{"formula": "Sn2SiGe3", "sg": "P3m1, no. 156", "case": "Sb at the Sn position (next to 4 Sn), substitution level 1/12", "xc": "PBE", "cell parameter a [Å]": 4.220, "average of the 4 shortest interatomic distances from the doping site [Å]": 2.832, "per-atom volume change ΔV/V0 [%]": 0.355}
{"formula": "ordered Cd0.5Zn0.5S0.75Te0.25", "sg": "P3m1, no. 156", "case": "Cl at the Te position, substitution level 1/4", "xc": "PBE", "cell parameter a [Å]": 4.078, "c [Å]": 13.90, "average of the 4 shortest interatomic distances from the doping site [Å]": 2.746, "per-atom volume change ΔV/V0 [%]": -1.146}
{"formula": "ordered Ga0.8Al0.2Sb", "sg": "Cm, no. 8", "xc": "PBE", "cell parameter a [Å]": 7.623, "lattice parameter b [Å]": 4.401, "c [Å]": 18.12}
{"formula": "Al5GaN6", "sg": "P31m, no. 157", "case": "Cd at the Al position (site 2 of 2), 6.67% Cd doping", "xc": "PBEsol", "cell parameter a [Å]": 5.443, "c [Å]": 5.095, "average of the 4 shortest interatomic distances from the doping site [Å]": 2.159, "per-atom volume change ΔV/V0 [%]": 2.510}
{"formula": "CoPtNi", "sg": "P3m1, no. 156", "xc": "PBEsol", "cell parameter a [Å]": 2.622, "c [Å]": 6.194}
{"formula": "Mn2Mo3O8", "sg": "P6_3mc, no. 186", "xc": "PBEsol", "remark": "not the ground state; doubtful: this method may have relaxed the cell to another structure than the given one", "cell parameter a [Å]": 5.750, "c [Å]": 10.62, "observed": "a = 5.795, c = 10.265 Å (12 K, X-ray powder diffraction)"}
{"formula": "Ru5Rh", "sg": "Pmm2", "case": "Pt substituting for Ru (site 4 of 7), 10% Pt", "xc": "PBE", "cell parameter a [Å]": 2.729, "lattice parameter b [Å]": 12.97, "c [Å]": 4.732, "average of the 12 shortest interatomic distances from the doping site [Å]": 2.729, "per-atom volume change ΔV/V0 [%]": 1.141}
{"formula": "wurtzite magnesium oxide", "xc": "PBEsol", "cell parameter a [Å]": 3.303, "c [Å]": 5.024, "D_calc [g/cc]": 2.820, "mean NN distance [Å]": 1.976, "separation of the closest pair of atoms [Å]": 1.976, "observed": "MgO (Fm-3m): density = 3.58 g/cm³ (Irtran 5)"}